First-principles data

When unstrained ZrO2 (monoclinic, P21/c) is measured, the highest zone-centre phonon is 757 cm⁻¹ (highest Raman-active mode, Raman spectroscopy). DFT (PBEsol) predicts that zirconium dioxide (Pca2₁) ((001) biaxial strain, ε = +1%) (remark: without LO-TO splitting) has a highest zone-center phonon frequency of 698 cm⁻¹.
DFT (r2SCAN) gives Ta₂WCN₂ (Amm2) ((100) biaxial strain, ε = +0.8%) a density of states within about 0.2 eV of the Fermi level of 0.045 states/eV per atom.
DFT (PBE) predicts that CaZrPt₆B (P4mm) has a density of states within about 0.2 eV of the Fermi level of 0.276 states/eV per atom.
DFT (PBEsol) predicts that Mg₄CdZnO₆ (P2/m) (under 4 GPa pressure) has a volume of 9.8 Å³ per atom.
optB88-vdW predicts that MnFeCo₂ (Cmm2) has a net magnetic moment of 1.87 μB per atom.
GW (G0W0 from PBEsol) gives Li₂TaSbO₆ (P4/m) a calculated band gap of 3.25 eV.
PET-OMat-S (machine-learned potential) gives TiCoCuAl (P4mm) a formation energy of -0.37 eV per atom.
PBE+D3(BJ) predicts that bismuth(III) selenide (Pnma) ((010) biaxial strain, ε = -4.5%) has an energy relative to the unstrained cell of 25.49 meV/atom and a mean in-plane stress, positive in tension of -3.456 GPa.
DFT (LDA) gives Pb₈S₃Se₅ (Pmm2) (remark: doubtful: it includes the strain energy of another functional's geometry) an energy relative to the Pm order of -1.527 meV/atom.
DFT (PBE) gives ZrTaAlC (P3m1) a formation energy of -0.64 eV per atom.
SevenNet-0+D3(BJ) (machine-learned potential) predicts that rubidium tetrafluoroborate (Cmcm) has a lowest optical phonon at the zone centre (negative if imaginary) of 15.48 cm⁻¹.
PET-MAD-S 1.6 (machine-learned potential) gives YSc (P-6m2) (-1.2% biaxial strain in the (0001) plane) (remark: without LO-TO splitting) a highest zone-center phonon frequency of 162 cm⁻¹.
When unstrained LaCuOS (P4/nmm) is measured, the volume is 17.00 Å³/atom (diffraction). DFT (PBEsol) predicts that lanthanum copper oxysulfide (P4/nmm) ((001) biaxial strain, ε = +1%) has a volume of 16.4 Å³ per atom.
PET-OMat-S (machine-learned potential) predicts that SnPbGe₂ (R3m) has an elastic constant C44 of 19.82 GPa.
PET-OMat-S (machine-learned potential) predicts that TaNbC2 (P-6m2) has a volume of 13.3 Å³ per atom.
DFT (PBE) gives CoTi (Pm3̄m) (keeping the CoAl lattice) (remark: doubtful) a largest spin moment on one atom of 0.488 μB.
HSE06@PBE gives Ge₅SiN₈ (F4̄3m) (ε_biax = -3% in the (001) plane, all other strains zero) a calculated band gap of 3.09 eV.
DFT (LDA) predicts that MgHgSe₂ (R3m) ((0001) biaxial strain, ε = +1.6%) has a calculated band gap of 0.00 eV.
DFT (PBE) predicts that SnGe₂Si₃N₈ (Pm) has a shear modulus (Hill average) of 79.84 GPa, a Young's modulus (Hill average) of 204.2 GPa, a Poisson's ratio (Hill average) of 0.279, a Vickers hardness (empirical estimate) of 12.06 GPa and a longitudinal speed of sound in a polycrystal of 7.621 km/s.
PBE+D3 predicts that AlBN₂ (P3m1) has a calculated smallest direct gap of 5.023 eV.
As measured, Ga0.75In0.25Sb (alloy, F-43m) has a band gap of 0.5 eV (polycrystal, 300 K, electrical and optical). PBE+D3(BJ) gives Ga₃InSb₄ (P3m1) a calculated band gap of 0.00 eV.
DFT (r2SCAN) predicts that BaCo3Ir4O12 (Im-3) has a calculated gap between filled and empty bands at the mesh's k-points, which can be wider than the band gap (0 if under 0.1 eV) of 0.00 eV.
DFT (PBEsol) predicts that HgMnSeTe (P3m1) has a volume of 29.1 Å³ per atom.
optB88-vdW predicts that Ba₂LaAg₃O₇ (Pmmm) (remark: doubtful: it includes the strain energy of another functional's geometry) has a formation energy of -1.82 eV per atom.